Computed values

1. Mn2FePtNi8 (Cm): r2SCAN volume 11.6 Å^3/atom
2. V2OH2F2 (C2/c, #15), under +3.6% shear between [010] and [001]: PBEsol (remark: doubtful) average electron effective mass 2.14 m₀
3. HfMnCoPt (Pmmm), -1% biaxial strain in the (001) plane: PBEsol volume 14.2 Å^3/atom
4. ordered MgS0.2Se0.8 (Immm, #71): MS2 calculated Eg 2.30 eV
5. diplatinum silicide (Pt2Si) (I4/mmm, #139), uniaxial strain ε = -1% along [110]: PET-OMat-S (machine-learned potential) total energy per atom referenced to zero strain 1.339 meV per atom, uniaxial stress (+ tensile, − compressive) -2.876 GPa
6. MnAlPb (P4/nmm): PET-OMat-S (machine-learned potential) ΔHf 0.12 eV per atom
7. silver(III) oxide (Ag2O3) (Fdd2, #43): HSE06 calculated minimum direct band gap 1.913 eV
8. Hf4SnS3Se7 (P3m1, #156), uniaxial strain ε = +1.6% along [1-100]: BEEF-vdW calculated minimum direct band gap 1.029 eV
9. ordered SnS0.25Se0.75 (Cmmm, #65): PBEsol ΔHf -0.44 eV per atom
10. Ba2IrPtIn4 (Amm2, #38), uniaxial strain ε = +1% along [010]: PBEsol (remark: doubtful) mean density of states in a window of roughly ±0.2 eV centred on EF 0.380 states/eV per atom
11. Li5HCl4 (I4/mmm, #139): PBEsol volume 15.1 Å^3/atom
12. Pb2SnZnS4 (P4/mmm): r2SCAN ΔHf -0.51 eV per atom
13. RbZn2Br5 (C2, #5): M05-2X calculated minimum direct band gap 7.359 eV
14. Cr4N3 (I4/mmm, #139): LDA (remark: doubtful) mean density of states in a window of roughly ±0.2 eV centred on EF 1.143 states/eV per atom, spin polarization P close to the Fermi level 14.94 %, maximum spin magnetic moment on a single atom 1.995 μ_B
15. CrFCl2 (Immm): vdW-DF-C09 (remark: doubtful) average electron effective mass 0.96 m₀
16. NbNiNO (P4/nmm, #129): HSE06 lowest zone-center optical phonon frequency (negative if imaginary) -301.9 cm⁻¹
17. Ti3MoRu3Co (P4mm, #99), ε_biax = +3% in the (100) plane, all other strains zero: LDA mean density of states in a window of roughly ±0.2 eV centred on EF 0.727 states/eV per atom, spin polarization P close to the Fermi level -13.87 %, maximum spin magnetic moment on a single atom 1.099 μ_B
18. La2Cu2AlInGa4 (Pmm2, #25), (100) plane strained biaxially by +1.5%: r2SCAN mean density of states in a window of roughly ±0.2 eV centred on EF 0.272 states/eV per atom, total energy per atom referenced to zero strain 4.752 meV per atom, mean in-plane normal stress in the tension-positive convention 2.496 GPa
19. Co3Pd2Ni3 (P3m1, #156): HSE03 mean density of states in a window of roughly ±0.2 eV centred on EF 0.507 states/eV per atom, spin polarization P close to the Fermi level -52.90 %, maximum spin magnetic moment on a single atom 2.173 μ_B
20. PuRh3 (Pm-3m), +3% biaxial strain in the (110) plane: PBEsol mean density of states in a window of roughly ±0.2 eV centred on EF 4.285 states/eV per atom, ⟨vF⟩ 0.977 10⁵ m/s, total energy per atom referenced to zero strain 27.74 meV per atom, mean in-plane normal stress in the tension-positive convention 9.777 GPa
21. Ag2HgSbTe4 (I-42m, #121): PBEsol volume 33.6 Å^3/atom
22. LaY2Co4Pb2 (C2/m, #12): r2SCAN ΔHf -0.18 eV per atom
23. silver aluminum sulfide (AgAlS2) (P3m1, #156): OFR2 volume 18.0 Å^3/atom [expt.: volume 18.14 Å³/atom (diffraction)]
24. orthorhombic AgCNS, uniaxial strain ε = -2% along [001]: r2SCAN average electron effective mass 0.86 m₀
25. SnGe (F-43m): PBEsol (remark: without LO-TO splitting) highest phonon wavenumber at q = 0 (without LO–TO splitting) 229 cm⁻¹
26. ordered As2Se0.5S0.5 (P-3m1, #164): optPBE-vdW mean density of states in a window of roughly ±0.4 eV centred on EF 0.446 states/eV per atom
27. Co8Fe4AlSi3 (Pm-3m, #221): PBEsol net spin moment 1.30 μB/atom
28. Ta2MoFe (Fm-3m): PBEsol (remark: without LO-TO splitting) highest phonon wavenumber at q = 0 (without LO–TO splitting) 262 cm⁻¹
29. Sc2InS (P6_3/mmc, #194): PET-OMat-S (machine-learned potential) (remark: without LO-TO splitting) highest phonon wavenumber at q = 0 (without LO–TO splitting) 342 cm⁻¹
30. Nb2CuAl3 (R-3m, #166): MACE-MPA-0 (machine-learned potential) (remark: without LO-TO splitting) highest phonon wavenumber at q = 0 (without LO–TO splitting) 507 cm⁻¹
31. perovskite cadmium titanate (Pnma, #62): r2SCAN calculated Eg 2.62 eV [expt.: band gap 2.8 eV (powder, diffuse reflectance)]
32. Pd4Te3SeBr8 (Cm): r2SCAN+D3(BJ) calculated Eg 0.62 eV